DFT results

hybrid DFT (HSE06) gives aluminum trihydride (No. 167) a calculated minimum direct band gap of 3.847 eV. Measurements on it find an optical gap of 3.72 eV (powder, UV-vis diffuse reflectance absorption edge).
DFT-PBE gives ZrAsPS6 (No. 6) a transverse acoustic velocity v_T in polycrystalline form of 1.870 km s⁻¹ and a Debye temperature (elastic) of 205.9 K.
DFT-PBEsol gives the TaOs2Al (1 1 0) surface (No. 225) (film 6.5 angstroms in thickness) a vacuum work function of 4.85 eV.
DFT (r2SCAN) gives Ta3CN2 (No. 38) a mean density of states in a window of roughly ±0.4 eV centred on E_F of 0.209 states/eV per atom.
HSE06@PBE predicts that the antifluorite disodium telluride (1 1 0) surface (film 12.9 angstroms in thickness) has an ionisation energy of 5.15 eV.
MEAM (force field) gives bcc elemental iron a polycrystalline longitudinal sound velocity of 6.043 km s⁻¹, a transverse acoustic velocity v_T in polycrystalline form of 3.304 km s⁻¹ and a Debye temperature (elastic) of 482.6 K. In experiments on it, the longitudinal speed of sound is 5940 m/s, or 5.94 km/s (298 K), the transverse speed of sound is 3.24 km/s (α, 298 K) and the Debye temperature is 467 K (α, bulk).
PET-OMat-S+D3(BJ) (machine-learned potential) gives BiSbSe3 (No. 160) a volume per atom of 27.4 Å^3/atom.
DFT-PBEsol gives the (100) surface of BaFe2PAs (I4mm) (5.7 Å film) (remark: doubtful) a mean density of states in a window of roughly ±0.2 eV centred on E_F of 1.252 states/eV per atom.